Calculated properties

When zinc-blende GaSb (F-43m) is calculated with r2SCAN, the volume is 29 Å³ per atom.
We ran HSE06 on AgCuHgGeTe4 (I-4) and found that its volume is 31 Å³ per atom.
When orthorhombic HfGeO4 (Cmmm, #65) (at 10 GPa) is calculated with MS-B86bl, the volume is 11 Å³ per atom. As measured, HfGeO4 (I41/a) at ambient pressure has a volume of 10.34 Å³/atom (diffraction).
When tetragonal Cd3IrAu2 (P4/mmm, #123) is calculated with rMS-RPBEl (remark: doubtful: it relaxed to a cell whose proportions differ from the given one's by over 8%), the volume is 18 Å³ per atom.
We ran LDA on monoclinic Y2SeS2 (C2/c, #15) and found that its volume is 25 Å³ per atom.
When tetragonal Ti3RuPd4 (P4/mmm, #123) is calculated with HSE06, the volume is 15 Å³ per atom.
We ran PBEsol on orthorhombic AuSn2 (Pnnm, #58) (+1.5% biaxial strain in the (010) plane) and found that its volume is 25 Å³ per atom. Experimentally, unstrained AuSn2 (Pbca) has a volume of 23.72 Å³/atom (diffraction).
When trigonal AlBP2 (P3m1, #156) (+2% uniaxial strain along [11-20]) is calculated with r2SCAN, the volume is 16 Å³ per atom.
We ran vdW-DF on monoclinic SrO2 (C2/c, #15) and found that its volume is 16 Å³ per atom. As measured, SrO2 (I4/mmm) has a volume of 13.76 Å³/atom (diffraction).
We ran r2SCAN0 on orthorhombic In2AlBAs4 (Amm2, #38) (+2.25% biaxial strain in the (001) plane) and found that its volume is 23 Å³ per atom.
When CTe2 (Pa-3) is calculated with rev-vdW-DF2, the volume is 37 Å³ per atom.
When rhombohedral MgCd2Zn3O6 (R3, #146) is calculated with PET-OMat-S (machine-learned potential), the volume is 14 Å³ per atom.
We ran MACE-MPA-0 (machine-learned potential) on Ba2SnBiO6 (Fm-3m) and found that its volume is 16 Å³ per atom.
We ran r2SCAN on orthorhombic Ti3W (Cmcm, #63) and found that its volume is 17 Å³ per atom.
We ran PBEsol on hexagonal V2NP (P6_3/mmc, #194) and found that its volume is 11 Å³ per atom.
We ran PBEsol on tetragonal Rb2GeF4Br2 (I4/mmm, #139) and found that its volume is 25 Å³ per atom.
When Cd2Hg2ZnSe5 (Cm) (-1.5% biaxial strain in the (001) plane) is calculated with r2SCAN, the volume is 27 Å³ per atom.
We ran PBEsol on orthorhombic ordered BaS0.2Se0.8 (Immm, #71) (+1.6% uniaxial strain along [010]) and found that its volume is 35 Å³ per atom.
When orthorhombic BeZn2S3 (Imm2, #44) (at 3 GPa) is calculated with r2SCAN, the volume is 17 Å³ per atom.
When tetragonal Sc3Ni2Zn (P4/mmm, #123) is calculated with AM05, the volume is 16 Å³ per atom.
We ran r2SCAN on tetragonal LaOsSi3 (I4mm, #107) and found that its volume is 18 Å³ per atom.
We ran PET-OMat-S (machine-learned potential) on tetragonal SrCr2C2 (I4/mmm, #139) (+0.5% biaxial strain in the (001) plane) and found that its volume is 14 Å³ per atom.
We ran PET-OMAD-S+D3(BJ) (machine-learned potential) on monoclinic SrCuInSe3 (P2_1/m, #11) and found that its volume is 23 Å³ per atom.
We ran r2SCAN on orthorhombic MgAl (Pmmm, #47) and found that its volume is 19 Å³ per atom.
We ran LDA on monoclinic Tl4InBr3I2 (C2/m, #12) and found that its volume is 36 Å³ per atom.
When cubic Rb2PbZnF6 (Fm-3m, #225) is calculated with BLYP, the volume is 19 Å³ per atom.
When ZrTiNi2Ge4 (P4mm) (at 15 GPa) is calculated with r2SCAN+rVV10, the volume is 14 Å³ per atom.
When tetragonal Pt2CoAl3 (P4/mmm, #123) (+0.75% uniaxial strain along [110]) is calculated with PET-OMAD-S (machine-learned potential), the volume is 13 Å³ per atom.
When moganite (SiO2) (C2/c, #15) (+0.5% biaxial strain in the (010) plane) is calculated with r2SCAN, the volume is 13 Å³ per atom. Experimentally, unstrained SiO2 (C2/c) has a volume of 12.67 Å³/atom (298 K, diffraction).
We ran r2SCAN+D3(BJ) on 1T-HfS2 and found that its volume is 22 Å³ per atom.
We ran r2SCAN+D3(BJ)+SOC on monoclinic BeZnCd2S2Se2 (Pm, #6) and found that its volume is 22 Å³ per atom.
We ran HSE06 on tetragonal ZnInAlS4 (I-4, #82) (+1.5% biaxial strain in the (100) plane) and found that its volume is 23 Å³ per atom.